Computed values

vacancy-ordered double perovskite Rb2HfCl6 (Fm-3m) was studied in MACE-MPA-0 (machine-learned potential), where its cell volume per atom equals 31.8 Å³ per atom. Zr2Nb3N5 (P-6m2) was studied in PET-OMat-S (machine-learned potential), where its cell volume per atom equals 11.6 Å³ per atom. SnPbSi2O8 (Imm2, No. 44) (at p = 5 GPa) was studied in PET-MAD-S 1.6 (machine-learned potential), where its cell volume per atom equals 10.2 Å³ per atom. tantalum hafnium tungsten nitride (TaHfW2N4) (Cm, No. 8) was studied in r2SCAN, where its cell volume per atom equals 10.7 Å³ per atom. Within PBE, Mn5Fe5Si2C2 (Cmcm, No. 63) is found to have a cell volume per atom of 10.3 Å³ per atom. cubic LaFeO3 (Pm-3m) (at 4 GPa) was studied in PBE, where its cell volume per atom equals 11.3 Å³ per atom. Experiment gives LaFeO3 (Pnma) at ambient pressure a volume of 12.14 Å³/atom (275 K, diffraction). BiSbTe2 (P3m1) (-3.6% biaxial strain in the (0001) plane) was studied in PBE+D3(BJ), where its cell volume per atom equals 31.4 Å³ per atom. B2AsSb (P3m1) was studied in PBEsol, where its cell volume per atom equals 15.8 Å³ per atom. Within PBE, IrCoSi2 (P21) is found to have a cell volume per atom of 12.3 Å³ per atom. Within PBE, barium zirconium tin oxide (Ba3ZrSn2O9) (P4/mmm, No. 123) (+2.4% (001) biaxial strain) is found to have a cell volume per atom of 15.3 Å³ per atom. PZT 50/50 (R3m, No. 160) was studied in LDA, where its cell volume per atom equals 13.0 Å³ per atom. Within r2SCAN, PtNi3GeSi3 (Pm) is found to have a cell volume per atom of 13.1 Å³ per atom.